CuSO4·3H2O (Cc): calculated and measured properties

Density: expt.: 2.66 g/cm³ (monoclinic); 2.663 g/cm³ (bonattite, measured specific gravity); 2.68 g/cm³ (bonattite) | calculated: r²SCAN+U+rVV10 2.75 g/cm³; r²SCAN+rVV10 2.75 g/cm³; r²SCAN+U 2.69 g/cm³; r2SCAN meta-GGA 2.69 g/cm³
Volume: expt.: 8.85 Å³/atom (diffraction) | calculated: r2SCAN meta-GGA 8.8 Å³/atom; r²SCAN+U+rVV10 8.59 Å³/atom; r²SCAN+U 8.79 Å³/atom; r²SCAN+rVV10 8.59 Å³/atom
Formation energy: expt.: -1685 kJ/mol for CuH6SO7, or -1.164 eV per atom (formation enthalpy, at 298 K); -1682 kJ/mol for CuSO4(H2O)3, or -1.162 eV/atom (formation enthalpy, 298 K); -1684.3 kJ/mol for CuSO4(H2O)3, or -1.1638 eV/atom (formation enthalpy, bonattite, 298 K); -1684.3 kJ/mol for CuSO4(H2O)3, or -1.1638 eV/atom (formation enthalpy, bonattite, 298.15 K) | calculated: r²SCAN+rVV10 -1.17 eV/atom; r²SCAN+U+rVV10 -1.203 eV/atom; r2SCAN meta-GGA -1.135 eV/atom; r²SCAN+U -1.21 eV/atom